Simulation summary

[HSE06] La2WO6 (Pmn21), -2.25% biaxial strain in the (001) plane (remark: doubtful): hole effective mass mh* harmonically averaged over directions = 2.262 m_0
[HSE06+D3] Al₂MgGeO₆ (P3̄m1, No. 164), -0.8% biaxial strain parallel to (0001): a = 2.925 angstrom, unit-cell parameter c = 14.08 angstrom, ρ = 3.929 g/cm3, mean nearest-neighbour (NN) spacing = 1.813 angstrom, minimum distance from Al to its nearest neighbors = 1.684 angstrom, maximum first-shell bond length around aluminum = 1.794 angstrom
[HSE06] Ag₃AsS₄ (Pmn2₁, No. 31), under an applied pressure of 1.5 GPa: a = 7.799 angstrom, lattice constant b = 6.940 angstrom, unit-cell parameter c = 6.600 angstrom, ρ = 4.897 g/cm3, mean nearest-neighbour (NN) spacing = 2.303 angstrom, minimum distance from As to its nearest neighbors = 2.166 angstrom [expt.: Ag3AsS4 (Pmn21): a = 7.801, b = 6.973, c = 6.567 Å (diffraction, on the paper's own axes)]
[r2SCAN] Ti5Cu3Al2 (P3m1): atomic volume = 15.2 Å3/atom
[PET-OMat-S (machine-learned potential)] Ni₂TiSc (P4/mmm, No. 123): atomic volume = 14.8 Å3/atom
[r2SCAN+D3(BJ)-ATM] C₇H₅F₂NO (P2₁, No. 4), under an applied pressure of 6 GPa: atomic volume = 7.9 Å3/atom [expt.: C7H5F2NO (P21) at ambient pressure: volume = 10.34 Å³/atom (123 K, diffraction)]
[LDA] PbSr₅Te₆ (P3̄1m, No. 162): formation energy = -1.57 eV atom⁻¹
[LDA] AgNbHf (I4mm, No. 107): formation energy = 0.03 eV atom⁻¹
[r2SCAN] full-Heusler InCo₂Fe: electronic density of states near the Fermi level (within about 0.2 eV) = 0.673 states/eV per atom, average band velocity magnitude at EF = 3.611 10⁵ m/s, spin polarisation near the Fermi level = -49.22 %, isotropic shear modulus μ (Hill approximation) = 73.84 GPa, E_VRH = 192.3 GPa, elastic modulus C11 = 220.6 GPa
[TM] Pt₂TiLi (P4/mmm, No. 123): electronic density of states near the Fermi level (within about 0.2 eV) = 0.529 states/eV per atom, average band velocity magnitude at EF = 4.332 10⁵ m/s
[PBEsol] Ca3PtPd8 (R-3m): electronic density of states near the Fermi level (within about 0.4 eV) = 0.607 states/eV per atom, isotropic shear modulus μ (Hill approximation) = 50.56 GPa, E_VRH = 134.1 GPa, elastic modulus C11 = 198.4 GPa, elastic modulus C12 = 94.08 GPa, elastic modulus C13 = 86.20 GPa
[MACE-MPA-0 (machine-learned potential)] ZnCdSr₂O₂Te₂ (P3m1, No. 156): lowest optical phonon frequency at Γ (imaginary shown as negative) = 32.40 1/cm
[r2SCAN+D3(BJ)] Bi₂CuKO₂S₂ (P4̄m2, No. 115): atomic volume = 18.4 Å3/atom
[HSE06] TiMg₂SiN₄ (Pmn2₁, No. 31), +0.5% biaxial strain parallel to (001): computed band gap = 4.02 eV
[PBEsol] Bi₂Cd (P3̄m1, No. 164) (remark: doubtful): mean nearest-neighbour (NN) spacing = 3.072 angstrom
[r2SCAN] NiSi (Pmmn, No. 59), [010]–[100] shear strain: +1.8%: electronic density of states near the Fermi level (within about 0.2 eV) = 0.259 states/eV per atom, average band velocity magnitude at EF = 6.124 10⁵ m/s, energy difference ΔE with respect to the unstrained lattice = 1.487 meV/atom, shearing stress = 2.319 GPa
[SCAN+rVV10] Hf4InGa (Cmmm), +1.2% uniaxial strain along [010]: electronic density of states near the Fermi level (within about 0.2 eV) = 0.376 states/eV per atom
[PBEsol+DMFT] GaV₂B (P6₃/mmc, No. 194): maximum long-time d-shell magnetic moment in the paramagnetic phase = 0.064 Bohr magnetons, largest unscreened (instantaneous) d-shell local moment = 1.806 Bohr magnetons, quasiparticle mass enhancement = 1.212
[r2SCAN] CsCl-type RuHf, uniaxial strain ∥ [111]: +3% (remark: without LO-TO splitting): ω_max(Γ) = 172 1/cm
[HSE06] PdAgCu3 (C2/c): computed band gap = 0.00 eV
[r2SCAN] Mg₂AsP₇ (P1, No. 1), uniaxial strain ∥ [001]: -1%: energy difference ΔE with respect to the unstrained lattice = 0.771 meV/atom, tension-positive uniaxial stress = -1.203 GPa
[r2SCAN] Cd₃Sn₂Se₃Te₂ (R3m, No. 160): ρ = 5.100 g/cm3, mean nearest-neighbour (NN) spacing = 2.773 angstrom, a = 4.417 angstrom, unit-cell parameter c = 61.68 angstrom, average nearest-neighbor distance at the 4-coordinate Sn site = 3.011 angstrom
[SCAN] Ni₂NbSi₂ (I4/mmm, No. 139) (remark: doubtful: it includes the strain energy of another functional's geometry): formation energy = -0.61 eV atom⁻¹
[r2SCAN] thortveitite-type Mg₂As₂O₇ (C2/m, No. 12), uniaxial strain ∥ [010]: -1%: computed band gap = 4.19 eV